DFT results

formula  symmetry  case  experimental value  functional  result
tetragonal Bi2Pd  -  -  superconducting temperature = 5.1 K (β, single crystal, electrical resistivity)  anisotropic Eliashberg theory in PBEsol  superconducting critical temperature Tc (anisotropic Migdal–Eliashberg) 2.9 K
rhombohedral Na3OS3V  R3m  -  -  r2SCAN+rVV10  ρ 2.46 g/cc; energy relative to the most stable decomposition products 68 meV per atom; cohesive energy of the solid 4.05 eV/atom
orthorhombic BiKO6Ti2  Pma2  -  BiKO6Ti2 (alloy, P4mm): Young's modulus = 120 GPa (dynamic mechanical analysis)  DFT (r2SCAN)  modulus of elasticity in shear 35 GPa; elastic modulus 88 GPa
cubic CoV  Pm-3m  -  -  DFT (r2SCAN)  total magnetic moment per atom 1.0 μ_B/atom
MgSiN2  P41212  -  -  DFT (r2SCAN)  hydrostatic charge constant (dh) 0.0 pC/N; maximum shear piezoelectric coefficient 0.4 pC/N; k²_max (thickness-shear mode) 0.0 %; figure of merit for sensing in a substrate-clamped film 0.7 GV/m
trigonal Al4C10Zr7  P-3m1  spin-orbit: if heavy  -  DFT (r2SCAN)  phonon-limited resistivity at 300 K along the most conductive direction (r2SCAN, with any spin-orbit correction) 25.12 micro-ohm cm; resistivity along the most resistive direction divided by that along the least resistive (r²SCAN, any spin-orbit correction included) 6.13; Ziman resistivity ρe-ph at T = 77 K (r²SCAN plus SOC correction, if any) 2.21 micro-ohm cm; temperature coefficient of resistivity (TCR) due to electron-phonon scattering at 300 K 0.496 % per K; r2SCAN Drude scattering time τ of electrons at 300 K, including any SOC correction 26.8 fs; ħω_p (r2SCAN, incl. any SOC correction) 2.29 eV
monoclinic MoNa4O5  P21/c  -  -  DFT (r2SCAN)  modulus of elasticity in shear 46 GPa; elastic modulus 111 GPa
tetragonal As4BeGa2Sn  I-42m  (116) facet  -  DFT (r2SCAN)  γ_surf 0.9 J m-2